[PBE] ordered CdTe₀.₇₅Se₀.₂₅ in P-43m, No. 215, -0.5% (111) biaxial strain: cell volume per atom = 34.4 Å³/atom
[SevenNet-l3i5 (machine-learned potential)] RuIrCuAg in P4mm: cell volume per atom = 14.8 Å³/atom
[PBE] Sc₈AlBN₁₀ in R-3m, No. 166: cell volume per atom = 10.6 Å³/atom
[PBEsol] zinc-blende AlP in F-43m, +3% biaxial strain in the (111) plane: cell volume per atom = 21.4 Å³/atom
[r²SCAN] Th₂Sn₃Bi₃ in R-3m, No. 166, ε_[0001] = +3%, uniaxial: cell volume per atom = 28.9 Å³/atom
[PBE] Hf₂Zr₂CN₃ in R-3m, No. 166, -1.5% (0001) biaxial strain: cell volume per atom = 11.9 Å³/atom
[PET-OMat-S (machine-learned potential)] Co₄InZn in P-6m2, No. 187: cell volume per atom = 13.1 Å³/atom
[r²SCAN] face-centered cubic cobalt metal: cell volume per atom = 10.9 Å³/atom [observed: volume = 11.13 Å³/atom (291 K, diffraction)]
[PET-OMAD-S (machine-learned potential)] Hf₃SnO₈ in Pmm2, No. 25: cell volume per atom = 11.1 Å³/atom
[optB88-vdW] SnAsF in P3m1: cell volume per atom = 22.5 Å³/atom
[PBE+D3(BJ)+SOC] Sn₂CGe in P-4m2, No. 115, pressurized to 2 GPa: cell volume per atom = 21.5 Å³/atom
[PW91] TiRuAs in P-62m, No. 189, pressurized to 2 GPa: cell volume per atom = 15.1 Å³/atom
[PET-MAD-S 1.6 (machine-learned potential)] ZrSi₂O₆ in C222, No. 21, +1.5% (010) biaxial strain: cell volume per atom = 17.2 Å³/atom
[PBEsol+D3(BJ)] CaGa₂SnO₆ in R-3, No. 148, pressurized to 3 GPa: cell volume per atom = 12.6 Å³/atom
[MACE-MPA-0 (machine-learned potential)] Na₂PbSnO₄ in P-6m2, No. 187: cell volume per atom = 16.2 Å³/atom
[PBEsol] In₃P₂Sb in Imm2, No. 44: cell volume per atom = 28.0 Å³/atom
[LDA] ordered Si₀.₅Ge₀.₅ in P6₃/mmc, No. 194: cell volume per atom = 21.1 Å³/atom
[GFN1-xTB (tight binding)] GeSi₂N₄ in Pm, No. 6, +1.6% (001) biaxial strain: cell volume per atom = 12.0 Å³/atom
[PBEsol] Co₃Fe in Pm-3m, No. 221: cell volume per atom = 10.6 Å³/atom
[PBEsol] dicopper oxide in Pn-3m, No. 224: cell volume per atom = 12.8 Å³/atom [observed: volume = 12.97 Å³/atom (diffraction)]
[GFN1-xTB (tight binding)] corundum-type Ti2O3 in R-3c, +1% uniaxial strain along [11-20]: cell volume per atom = 9.5 Å³/atom [observed: unstrained Ti2O3 (R-3c): volume = 10.53 Å³/atom (diffraction)]
[PBEsol] ordered Mg₀.₄Zn₀.₆O in Imm2, No. 44, -3% (010) biaxial strain: cell volume per atom = 11.5 Å³/atom
[MACE-MPA-0 (machine-learned potential)] ordered Sn₀.₂₅Si₀.₇₅O₂ in Fmm2, No. 42: cell volume per atom = 20.2 Å³/atom
[r²SCAN] YSc₂InN₄ in P4/mmm, No. 123: cell volume per atom = 12.7 Å³/atom